When Mg₃Ru₂Ag in P4/mmm is calculated with r2SCAN+rVV10, the magnetic moment is 0.31 μB per atom. When BaMgPd₂Cd₂ in P-3m1 (in the BaMgPd₂Zn₂ lattice) is calculated with PBEsol (remark: without LO-TO splitting), the highest zone-center phonon is 256 cm⁻¹. When chalcostibite CuSbS2 in Pnma (at 6 GPa) is calculated with r2SCAN, the lattice constant a is 5.908 Å, the lattice constant b is 3.698 Å, the lattice constant c is 14.03 Å, the density is 5.405 g/cm³, the mean distance to the nearest neighbour is 2.287 Å and the shortest distance from Cu to its first shell of neighbours is 2.222 Å. When CuSbS2 (chalcostibite, Pnma) at ambient pressure is measured, the density is 4.95 g/cm³ (natural mineral). When CuSbS2 (orthorhombic chalcostibite, Pnma) is measured, a = 6.021, b = 3.802, c = 14.501 Å (powder XRD, on the paper's own axes). We ran PBEsol on Cs3AuI2 in I4/mmm and found that its electron effective mass is 0.54 electron masses.